First-principles data

r2SCAN meta-GGA run on calcium palladium silicide (CaPd4Si2) (P42/mnm, tetragonal) finished: ρ (I ∥ a) at 300 K = 26 μΩ·cm, electrical resistivity along the c axis at 300 K = 17 μΩ·cm
r2SCAN meta-GGA run on MAX-phase Zr2InN finished: ρ (I ∥ a) at 300 K = 30 μΩ·cm, electrical resistivity along the c axis at 300 K = 34 μΩ·cm
DFT (PBEsol) run on Fe3Pt2 (P4/mmm) finished: ρ (I ∥ a) at 300 K = 4.6 μΩ·cm, electrical resistivity along the c axis at 300 K = 6.8 μΩ·cm
r2SCAN meta-GGA run on NdMg12 (I4/mmm) finished: ρ (I ∥ a) at 300 K = 19 μΩ·cm, electrical resistivity along the c axis at 300 K = 7.8 μΩ·cm
DFT (PBEsol) run on intermetallic Mn3Al5 (I4/mmm, tetragonal) finished: ρ (I ∥ a) at 300 K = 28 μΩ·cm, electrical resistivity along the c axis at 300 K = 16 μΩ·cm
r2SCAN meta-GGA run on zirconium iridium silicide (ZrIrSi) (Pnma, orthorhombic) finished: ρ (I ∥ a) at 300 K = 130 μΩ·cm, electrical resistivity along the b axis at 300 K = 100 μΩ·cm, electrical resistivity along the c axis at 300 K = 75 μΩ·cm
r2SCAN meta-GGA run on titanium cadmium carbide (Ti2CdC) (P63/mmc, hexagonal) finished: ρ (I ∥ a) at 300 K = 12 μΩ·cm, electrical resistivity along the c axis at 300 K = 64 μΩ·cm
r2SCAN meta-GGA run on alpha-divanadium carbide finished: ρ (I ∥ a) at 300 K = 45 μΩ·cm, electrical resistivity along the b axis at 300 K = 74 μΩ·cm, electrical resistivity along the c axis at 300 K = 41 μΩ·cm
r2SCAN meta-GGA run on lanthanum copper gallium silicide (LaCu2GaSi) (P4/nmm, tetragonal) finished: ρ (I ∥ a) at 300 K = 16 μΩ·cm, electrical resistivity along the c axis at 300 K = 22 μΩ·cm
r2SCAN meta-GGA run on zirconium niobium carbide (ZrNbC2) (R-3m, rhombohedral) finished: ρ (I ∥ a) at 300 K = 24 μΩ·cm, electrical resistivity along the c axis at 300 K = 20 μΩ·cm [lab value: Zr0.5Nb0.5C (alloy, Fm-3m): resistivity 68 μΩ cm (before irradiation)]
r2SCAN meta-GGA run on terbium ruthenium silicide (TbRuSi) (Pnma, orthorhombic) finished: ρ (I ∥ a) at 300 K = 150 μΩ·cm, electrical resistivity along the b axis at 300 K = 55 μΩ·cm, electrical resistivity along the c axis at 300 K = 67 μΩ·cm
r2SCAN meta-GGA run on orthorhombic nickel germanide finished: ρ (I ∥ a) at 300 K = 11 μΩ·cm, electrical resistivity along the b axis at 300 K = 9.8 μΩ·cm, electrical resistivity along the c axis at 300 K = 12 μΩ·cm [lab value: NiGe (Pnma): resistivity 14.6 μΩ cm (film, 73 nm, 295 K), resistivity 15 μΩ cm (film)]
DFT (PBEsol) run on gadolinium ruthenium silicide (GdRu2Si2) (I4/mmm, tetragonal) finished: ρ (I ∥ a) at 300 K = 21 μΩ·cm, electrical resistivity along the c axis at 300 K = 11 μΩ·cm
PBEsol with spin–orbit coupling run on barium platinum arsenide (BaPtAs2) (Cmcm, orthorhombic) finished: ρ (I ∥ a) at 300 K = 36 μΩ·cm, electrical resistivity along the b axis at 300 K = 110 μΩ·cm, electrical resistivity along the c axis at 300 K = 30 μΩ·cm
PBEsol with spin–orbit coupling run on TiGeSb (P4/nmm) finished: ρ (I ∥ a) at 300 K = 17 μΩ·cm, electrical resistivity along the c axis at 300 K = 63 μΩ·cm
r2SCAN meta-GGA run on intermetallic BaMg6Ag4 (P-6m2, hexagonal) finished: ρ (I ∥ a) at 300 K = 31 μΩ·cm, electrical resistivity along the c axis at 300 K = 15 μΩ·cm
r2SCAN meta-GGA run on Ti3CAs (Cmcm) finished: ρ (I ∥ a) at 300 K = 21 μΩ·cm, electrical resistivity along the b axis at 300 K = 56 μΩ·cm, electrical resistivity along the c axis at 300 K = 43 μΩ·cm
DFT (PBEsol) run on chromium arsenide (CrAs) (P63/mmc, hexagonal) finished: ρ (I ∥ a) at 300 K = 57 μΩ·cm, electrical resistivity along the c axis at 300 K = 51 μΩ·cm
r2SCAN meta-GGA run on Ta5Ge3 (I4/mcm) finished: ρ (I ∥ a) at 300 K = 32 μΩ·cm, electrical resistivity along the c axis at 300 K = 35 μΩ·cm [lab value: resistivity 159.9 μΩ cm (α, 298 K)]
r2SCAN meta-GGA run on eta-MgZn2 finished: ρ (I ∥ a) at 300 K = 12 μΩ·cm, electrical resistivity along the c axis at 300 K = 12 μΩ·cm [lab value: resistivity 26.6 μΩ cm (298 K)]
DFT (PBEsol) run on intermetallic HfMn2Al5 (I4/mmm, tetragonal) finished: ρ (I ∥ a) at 300 K = 20 μΩ·cm, electrical resistivity along the c axis at 300 K = 36 μΩ·cm
DFT (PBEsol) run on intermetallic MgCrPd6 (P4/mmm, tetragonal) finished: ρ (I ∥ a) at 300 K = 24 μΩ·cm, electrical resistivity along the c axis at 300 K = 36 μΩ·cm
PBEsol with spin–orbit coupling run on platinum digermanide (PtGe2) (Pnnm, orthorhombic) finished: ρ (I ∥ a) at 300 K = 30 μΩ·cm, electrical resistivity along the b axis at 300 K = 20 μΩ·cm, electrical resistivity along the c axis at 300 K = 42 μΩ·cm [lab value: resistivity 28.2 μΩ cm]
r2SCAN meta-GGA run on Ta4Nb (I4/m) finished: ρ (I ∥ a) at 300 K = 21 μΩ·cm, electrical resistivity along the c axis at 300 K = 17 μΩ·cm
DFT (PBEsol) run on EuCu5 (P6/mmm) finished: ρ (I ∥ a) at 300 K = 18 μΩ·cm, electrical resistivity along the c axis at 300 K = 6.6 μΩ·cm [lab value: resistivity 10 μΩ cm (single crystal, along c, 295 K, current along [0001])]
PBEsol with spin–orbit coupling run on zirconium tin nitride (Zr5Sn3N) (P63/mcm, hexagonal) finished: ρ (I ∥ a) at 300 K = 93 μΩ·cm, electrical resistivity along the c axis at 300 K = 45 μΩ·cm
r2SCAN meta-GGA run on Ca2CoAl4Ge2 (I4/mmm) finished: ρ (I ∥ a) at 300 K = 25 μΩ·cm, electrical resistivity along the c axis at 300 K = 95 μΩ·cm
PBEsol with spin–orbit coupling run on barium tantalum oxide (Ba2TaO4) (I4/mmm, tetragonal) finished: ρ (I ∥ a) at 300 K = 29 μΩ·cm, electrical resistivity along the c axis at 300 K = 74 μΩ·cm
r2SCAN meta-GGA run on titanium copper phosphide (TiCu2P) (I41/amd, tetragonal) finished: ρ (I ∥ a) at 300 K = 35 μΩ·cm, electrical resistivity along the c axis at 300 K = 51 μΩ·cm
r2SCAN meta-GGA run on intermetallic Nb2W3Mo2 (R-3m, rhombohedral) finished: ρ (I ∥ a) at 300 K = 5.2 μΩ·cm, electrical resistivity along the c axis at 300 K = 6.2 μΩ·cm
r2SCAN meta-GGA run on intermetallic PrNiGa2 (Cmmm, orthorhombic) finished: ρ (I ∥ a) at 300 K = 28 μΩ·cm, electrical resistivity along the b axis at 300 K = 140 μΩ·cm, electrical resistivity along the c axis at 300 K = 29 μΩ·cm
r2SCAN meta-GGA run on Ba3Al2Ge2 (Immm) finished: ρ (I ∥ a) at 300 K = 50 μΩ·cm, electrical resistivity along the b axis at 300 K = 110 μΩ·cm, electrical resistivity along the c axis at 300 K = 1100 μΩ·cm